Simulation summary

monoclinic Cd3Hg2S2Te3 (#8) (+3% biaxial strain in (001), no Poisson relaxation) was studied in r2SCAN meta-GGA, where its theoretical band-gap energy equals 0.2 eV. Within DFT (PBEsol), Ta2NbN3 (Imm2) (Imm2 order with 50% unlike pairs) is found to have a theoretical band-gap energy of 0.0 eV. Within HSE06 hybrid DFT, a 2D sheet of WMoO6 is found to have a theoretical band-gap energy of 1.1 eV. rhombohedral Rb4ZnPAs (#160) was studied in HSE06@PBE, where its theoretical band-gap energy equals 1.3 eV. AuTe2I (Pmma) (+1.2% biaxial strain in the (001) plane) was studied in DFT (PBEsol), where its theoretical band-gap energy equals 0.0 eV. Within optB88-vdW, a 2D sheet of Bi2Al2As3Br3 is found to have a theoretical band-gap energy of 1.1 eV. tetragonal sodium tantalate (#127) (8 GPa) was studied in HSE06@PBE, where its theoretical band-gap energy equals 4.3 eV. Measurements on NaTaO3 (perovskite, Pnma) at ambient pressure find a band gap of 4.0 eV (powder, solid-state synthesis at 850 °C). Within LDA (VWN), cubic PbGe (#216) is found to have a theoretical band-gap energy of 0.0 eV. monoclinic Sn3Ge4SeTe6 (#8) (biaxial ε∥ = -2%, (001) plane) was studied in DFT-LDA, where its theoretical band-gap energy equals 0.1 eV. A 2D sheet of GaBCO was studied in HSE06 hybrid DFT, where its theoretical band-gap energy equals 2.8 eV. trigonal Ta2VC3 (#164) (uniaxial strain ε = -0.8% along [0001]) was studied in DFT (PBE), where its theoretical band-gap energy equals 0.0 eV. Within LAK, hexagonal CaCuP (#194) (biaxial ε∥ = +1.5%, (0001) plane) is found to have a theoretical band-gap energy of 0.3 eV. Measurements on CaCuP (hexagonal, planar Cu-P sheets, P63/mmc) find an optical gap of 2.5 eV (film, optical transmission and reflection). post-perovskite calcium iridate (biaxial ε∥ = -0.5%, (001) plane) was studied in RPBE, where its theoretical band-gap energy equals 0.0 eV. Experiment gives unstrained CaIrO3 (post-perovskite, Cmcm) a band gap of 0.34 eV (resistivity). orthorhombic LaTiNO2 (#51) (15 GPa) was studied in DFT (PBE), where its theoretical band-gap energy equals 0.7 eV. trigonal InGaAlAs3 (#156) was studied in r2SCAN meta-GGA, where its theoretical band-gap energy equals 0.6 eV. Within optB88-vdW, rhombohedral In2GaAlO6 (#146) (uniaxial strain ε = +1% along [0001]) is found to have a theoretical band-gap energy of 2.2 eV.